First-principles data

Crystal; Space group; Case; experimental value; Method; Remark; Average volume per atom [Å³/atom]
trigonal CaSr2O3; P-3m1; under biaxial strain of +0.5% in the (0001) plane; -; rigid-ion Morse (force field); -; 15.9
orthorhombic Ag2Sr2AsPO8; Amm2; -1% [010] uniaxial strain; -; PET-MAD-S 1.6 (machine-learned potential); -; 14.6
tetragonal Al2PtIr; P4/mmm; -; -; optPBE-vdW; -; 14.4
orthorhombic Cu2AgAsTe4; Pmn21; -; -; MACE-MPA-0 (machine-learned potential); -; 28.9
Ga2S5; I4/m; -; -; DFT (r2SCAN); -; 21.2
SnTe; Pnma; -; SnTe (Fm-3m): volume 31.11 Å³/atom (diffraction); r2SCAN+rVV10; -; 32.2
tetragonal Co2CdP2; I4/mmm; -; -; DFT (r2SCAN); -; 13.2
trigonal ordered Rb0.5Na0.5ZnAs; P-3m1; -; -; hybrid DFT (HSE06); -; 25.3
tetragonal Ag2TeI4; I4/m; -; -; DFT (PBEsol); -; 34.6
monoclinic ordered In0.5Ga0.5Te; Cm; -; -; PET-OMAD-S+D3(BJ) (machine-learned potential); doubtful: it relaxed to a cell whose proportions differ from the given one's by over 8%; 26.0
LaAuGa3; I4mm; -; -; DFT (r2SCAN); -; 20.5
rhombohedral ordered In0.2Al0.8P; R3m; -; -; OFR2; -; 21.3